Computed values

OsGa$_{2}$ (Fddd, No. 70) / DFT (r2SCAN) / total magnetic moment per atom: 0.00 Bohr magnetons per atom
O3-NaTiO2 (R-3m) / DFT (r2SCAN) (remark: the magnetic order is undecided) / total magnetic moment per atom: 0.25 Bohr magnetons per atom
claudetite (diarsenic trioxide) / r2SCAN+rVV10 / bulk elastic modulus: 22 GPa [experiment: bulk modulus 15.4 GPa (fitted together with its high-pressure forms, by compression)]
Sr5Sb2O2 (Ima2), (010) surface / DFT (r2SCAN) / specific surface energy: 0.64 J m-2
β-cobalt(II) orthosilicate, (001) slab / DFT (r2SCAN) (remark: may be polar) / specific surface energy: 1.46 J m-2
CuGaSiSe$_{4}$ (I-4, No. 82) / r2SCAN+rVV10 / average volume per atom: 22.8 Å^3/atom
Rb2SnI6 (Fm-3m) / AFQMC on cohesion (with the RPA's size correction) / cohesive energy from auxiliary-field quantum Monte Carlo: 2.53 eV per atom / fraction of the cohesive energy due to electron correlation: 45 %
tetragonal triiron boride (I-4, No. 82) / DFT (r2SCAN) / computed band gap E$_{g}$: 0.00 eV
strontianite (strontium carbonate) (Pnma, No. 62) / derived from diffusion Monte Carlo on cohesion (with LDA's fixed nodes) and from the RPA on formation and cohesion (on r2SCAN's orbitals) / RPA underestimation of the cohesive energy: 0.36 eV per atom
Sc$_{2}$GeTe$_{4}$ (C2/m, No. 12) / derived from r2SCAN and from the RPA on the volume (on r2SCAN's orbitals) / relative contraction on going to the RPA: 2.6 %
cementite (triiron carbide) (Pnma, No. 62) / DFT (r2SCAN) / total magnetic moment per atom: 1.75 Bohr magnetons per atom [experiment: saturation moment per atom 1.2 μB (cementite, 291 K, average per Fe atom at 18 C)]
AsTe (Fm-3m, No. 225) / DFT (r2SCAN) / heat of formation: 0.15 eV per atom
Ti$_{8}$C$_{5}$ (R-3m, No. 166) / DFT (r2SCAN) / heat of formation: -0.85 eV per atom
VGe2 (P6222), (10-10) surface / DFT (r2SCAN) / specific surface energy: 1.33 J m-2
YFeCo$_{3}$B (P6/mmm, No. 191) / DFT (r2SCAN) / saturation magnetisation μ_0M_s: 0.00 T / absolute DOS spin polarization at E$_{F}$: 0.00 % / energy of the lowest non-ferromagnetic order relative to the ferromagnetic state: -8 meV per magnetic atom [experiment: saturation moment per atom 0.717 μB]
Na$_{2}$ZnO$_{2}$ (P2$_{1}$/c, No. 14) / DFT (r2SCAN) / heat of formation: -1.54 eV per atom [experiment: Na2ZnO2 (phase not stated): formation enthalpy -188 kcal/mol (298 K)]
BaBAsO5 (P3121) / diffusion Monte Carlo on cohesion (with LDA's fixed nodes, against r2SCAN) / change in cohesive energy on going from DFT to diffusion QMC: 0.00 eV per atom
Ba$_{2}$Sr(CO$_{3}$)$_{3}$ (P6$_{3}$mc, No. 186) / DFT (r2SCAN) / average volume per atom: 14.4 Å^3/atom
ScAsSe (P4/nmm) / r2SCAN+rVV10 / crystal density: 5.68 g/cm^3 / E$_{compound}$ − E$_{competing}$ phases: 33 meV/atom / cohesion energy: 4.75 eV per atom / density of states at the Fermi energy: 0.14 per eV per atom
MnNi4Ga3 (R-3m) / DFT (r2SCAN) / heat of formation: -0.37 eV per atom
SrMnN$_{2}$ (Pbca, No. 61) / DFT (r2SCAN) / bulk elastic modulus: 100 GPa
InGa$_{7}$N$_{8}$ (Cm, No. 8) / DFT (r2SCAN) / crystal density: 6.26 g/cm^3 / E$_{compound}$ − E$_{competing}$ phases: 30 meV/atom / cohesion energy: 4.34 eV per atom
aluminum trifluoride (AlF$_{3}$) (Pm-3m, No. 221) / DFT (r2SCAN) / average volume per atom: 11.6 Å^3/atom [experiment: AlF3 (R-3c): volume 10.90 Å³/atom (diffraction)]
anti-K2NiF4-type Ca$_{4}$As$_{2}$O / the RPA on formation and cohesion (on r2SCAN's orbitals) / E$_{coh}$ (RPA): 3.93 eV per atom
TlLaSe$_{2}$ (R-3m, No. 166) / r2SCAN+rVV10 / heat of formation: -1.65 eV per atom
Ir$_{3}$Si$_{2}$ (P-3m1, No. 164), (01-11) slab / DFT (r2SCAN) / work function Φ: 4.86 eV
V2MnSi6 (C222), (130) surface / DFT (r2SCAN) / work function Φ: 4.31 eV
A-type lanthanum(III) oxide / DFT (r2SCAN) / G: 43 GPa / Young modulus: 115 GPa
InSiAs (Imm2) / r2SCAN+rVV10 / total magnetic moment per atom: 0.00 Bohr magnetons per atom
Fe$_{2}$CoSn (F-43m, No. 216), (100) slab / DFT (r2SCAN) / specific surface energy: 1.12 J m-2
HfNi$_{4}$As$_{2}$ (P4$_{2}$/mnm, No. 136), (221) slab, spin-restricted / DFT (r2SCAN) / specific surface energy: 1.53 J m-2
CdI2-type zirconium(IV) selenide / DFT (r2SCAN) / computed direct gap E$_{g}$^dir: 1.43 eV [experiment: smallest direct gap 1.61 eV]